rhenium ditelluride (ReTe2) (No. 194) by SCAN (remark: doubtful: it includes the strain energy of another functional's geometry) => ΔEf 0.2 eV per atom
Pt2Ge (P63/mmc) by rev-vdW-DF2 => cell volume per atom 16 Å³/atom
hafnium oxide (HfO2) (No. 29), (001) biaxial strain, ε = +1% by DFT (PBEsol) => cell volume per atom 11 Å³/atom [measured: unstrained HfO2 (P21/c): volume 11.53 Å³/atom (diffraction)]
HfNbSn2S8 (Cm) by PBE+D3(BJ) => ΔEf -0.9 eV per atom
CdZnS2 (P-4m2), at 4.5 GPa by DFT (PBE) (remark: without LO-TO splitting) => highest Γ-point phonon frequency 317 cm-1
Ta2TiSi6 (No. 21), under uniaxial strain of -1% in the [010] direction by DFT (r2SCAN) => cell volume per atom 14 Å³/atom
cubic pyrochlore scandium pyrogermanate by DFT (PBEsol) (remark: doubtful: the k-points may have missed a band edge, or a crossing of bands) => calculated electronic band gap 3.8 eV
anatase titanium dioxide, (001) biaxial strain, ε = -3% by DFT (r2SCAN) => calculated electronic band gap 2.9 eV [measured: unstrained TiO2 (anatase, I41/amd): band gap 3.23 eV]
Mo2WZrN4 (No. 10), under an applied pressure of 4.5 GPa by AM05 => N(E) within ~0.2 eV of EF 0.426 states/eV per atom
Ti2FeS3Se (No. 8) by PET-OMat-S (machine-learned potential) => bulk elastic modulus 61 GPa
Ga3InAl2As6 (No. 157), (0001) biaxial strain, ε = -0.8% by MACE-MPA-0 (machine-learned potential) => strain energy 1.409 meV atom⁻¹, half-trace of the in-plane stress tensor (compression negative) -1.164 GPa
CuAu-I ordered In0.5Ga0.5As, under uniaxial strain of -1.5% in the [110] direction by DFT (PBE) (remark: without LO-TO splitting) => highest Γ-point phonon frequency 233 cm-1
ordered Mg0.5Cd0.5Cl2, 2D sheet by PET-OMAD-S+D3(BJ) (machine-learned potential) (remark: without LO-TO splitting) => highest Γ-point phonon frequency 326 cm-1
Nb4SbAsBi2 (No. 7) by DFT (PBEsol) => ρ 9.898 g/cm³, average nearest-neighbor distance 2.697 Å, lattice parameter along the a axis 5.240 Å, b-axis lattice constant 10.43 Å, lattice parameter c 6.593 Å, β angle of the conventional unit cell 113.3 °
cesium bismuth bromide (Cs3Bi2Br9) (No. 164), under uniaxial strain of +4.5% in the [1-100] direction by HSE06@PBE => calculated minimum direct band gap 3.104 eV [measured: unstrained Cs3Bi2Br9 (P-3m1): band gap 2.5 eV]
Mg6SeTe5 (No. 65), (001) biaxial strain, ε = +0.8% by HSE06@PBE => calculated minimum direct band gap 1.183 eV
CuAlI4 (P2/m), at 1.5 GPa by PBE+D3(BJ) => mh* (harmonic average over directions) 0.781 m_e
ordered InP0.5As0.5 (No. 156) by PET-OMat-S+D3(BJ) (machine-learned potential) => C44 23.01 GPa, VRH Poisson's ratio 0.296, Vickers hardness (empirical model) 4.133 GPa, polycrystalline longitudinal sound velocity 4.279 km/s, shear sound speed (polycrystalline) 2.305 km/s, Debye temperature derived from elastic moduli 255.2 K
Si2CGe (No. 122), (100) biaxial strain, ε = +1.5% by DFT (PBEsol) => cell volume per atom 15 Å³/atom
TiZr2NbSi4 (No. 6) by SevenNet-0 (machine-learned potential) => ΔEf -0.8 eV per atom
CsGeBr3 (Pm-3m), on the lattice of CsSnBr3 by DFT (PBEsol) => electron effective mass 0.18 m_e
YSb3Te6, 2D sheet by PET-OMAD-S (machine-learned potential) => ΔEf -0.4 eV per atom
MgHgZnS3 (P3m1) by GLLB-SC => mh* (harmonic average over directions) 0.458 m_e
LaYO3 (P3m1), +3% biaxial strain in the (0001) plane by GW (G0W0@PBE) => calculated minimum direct band gap 5.769 eV